{"compound": "S2 Tl1 Y1", "space_group": "R-3m", "method": "r²SCAN", "calculated VBM–CBM gap [eV]": 1.78}
{"compound": "ordered Sc0.25In0.5Ga0.25N", "space_group": "Cm", "system": "(001)-plane biaxial strain: -0.5%", "method": "HSE06", "calculated VBM–CBM gap [eV]": 2.10}
{"compound": "In2GaAlO6", "space_group": "P-6m2", "system": "+2% biaxial strain in the (0001) plane, other dimensions held", "method": "HSE06", "calculated VBM–CBM gap [eV]": 2.89}
{"compound": "Co1 Ni3 Pt2 Si6", "space_group": "P4mm", "system": "(001)-plane biaxial strain: -0.5%", "method": "r²SCAN", "calculated VBM–CBM gap [eV]": 0.00}
{"compound": "Bi1 S1 Sb1 Te2", "space_group": "R3m", "system": "(0001)-plane biaxial strain: -2%", "method": "PBE+D3(BJ)", "calculated VBM–CBM gap [eV]": 0.56}
{"compound": "O8 Ti1 V1 W2", "space_group": "Cmm2", "method": "LAK", "calculated VBM–CBM gap [eV]": 0.00}
{"compound": "Ni1 O1", "space_group": "R-3m", "measured": "band gap 4.0 eV (powder, O K-edge x-ray emission and absorption)", "method": "PBE", "calculated VBM–CBM gap [eV]": 0.95}
{"compound": "γ-Si3N4", "space_group": "Fd-3m", "measured": "band gap 4.8 eV (c (cubic))", "method": "HSE06@PBE", "calculated VBM–CBM gap [eV]": 4.83}
{"compound": "LiInO2", "space_group": "P4/nmm", "system": "-0.75% biaxial strain in the (001) plane", "measured": "LiInO2 (I41/amd): optical gap 4.0 eV (from a Tauc plot, at an unstated temperature, by diffuse reflectance, on a powder)", "method": "GW (G0W0@PBEsol)", "calculated VBM–CBM gap [eV]": 2.60}
{"compound": "Ag1 Li1 Nb1 O6 Ta1", "space_group": "R3", "method": "HSE06@PBE", "calculated VBM–CBM gap [eV]": 4.09}
{"compound": "ordered YGa0.5Al0.5N2", "space_group": "Pmm2", "method": "r²SCAN", "calculated VBM–CBM gap [eV]": 1.53}
{"compound": "tetragonal BaTiO3", "space_group": "P4mm", "measured": "band gap 3.2 eV (undoped)", "method": "HSE06", "calculated VBM–CBM gap [eV]": 3.17}
{"compound": "Ag1 Cl5 Na4", "space_group": "Immm", "system": "-4.5% (001) biaxial strain, out-of-plane dimension fixed", "method": "PBEsol", "calculated VBM–CBM gap [eV]": 2.63}
{"compound": "ordered TlGaS0.25Se1.75", "space_group": "Pm", "method": "HSEsol", "calculated VBM–CBM gap [eV]": 0.50}
{"compound": "InB7N8", "space_group": "P-6m2", "method": "PBE", "calculated VBM–CBM gap [eV]": 0.00}
{"compound": "Al8 As4 N1 Sb3", "space_group": "P3m1", "method": "BLYP", "calculated VBM–CBM gap [eV]": 0.00}
{"compound": "O3 Sr1 Ti1", "space_group": "P63/mmc", "system": "(0001)-plane biaxial strain: +1.2%", "measured": "unstrained O3 Sr1 Ti1 (Pm-3m): band gap 3.2 eV (298 K)", "method": "PBE", "calculated VBM–CBM gap [eV]": 1.73}
{"compound": "Al2Ge4O11", "space_group": "P-1", "system": "-1% uniaxial strain along [010]", "method": "LDA", "calculated VBM–CBM gap [eV]": 2.19}
{"compound": "Nb2O5", "space_group": "Cmmm", "measured": "Nb2O5 (amorphous): band gap 3.4 eV", "method": "PBE0@PBE", "calculated VBM–CBM gap [eV]": 4.06}
{"compound": "Ag1 Cu1 In2", "space_group": "Pmm2", "method": "r²SCAN", "calculated VBM–CBM gap [eV]": 0.00}
{"compound": "Ge1 In1 O7 Si1 Y1", "space_group": "P1", "method": "r²SCAN", "calculated VBM–CBM gap [eV]": 4.01}
{"compound": "Mg2AsF", "space_group": "R-3m", "system": "at 10 GPa", "method": "PBEsol", "calculated VBM–CBM gap [eV]": 0.99}
{"compound": "ordered AlAs0.5Sb0.5", "space_group": "R3m", "system": "shear strain of +4.5% between the [1-100] and [0001] directions", "method": "GW (G0W0@PBE)", "calculated VBM–CBM gap [eV]": 1.27}
{"compound": "W3MoSe4Te4", "space_group": "Cm", "system": "+1.6% biaxial strain in the (100) plane, other dimensions held", "method": "HSE06@PBE", "calculated VBM–CBM gap [eV]": 1.02}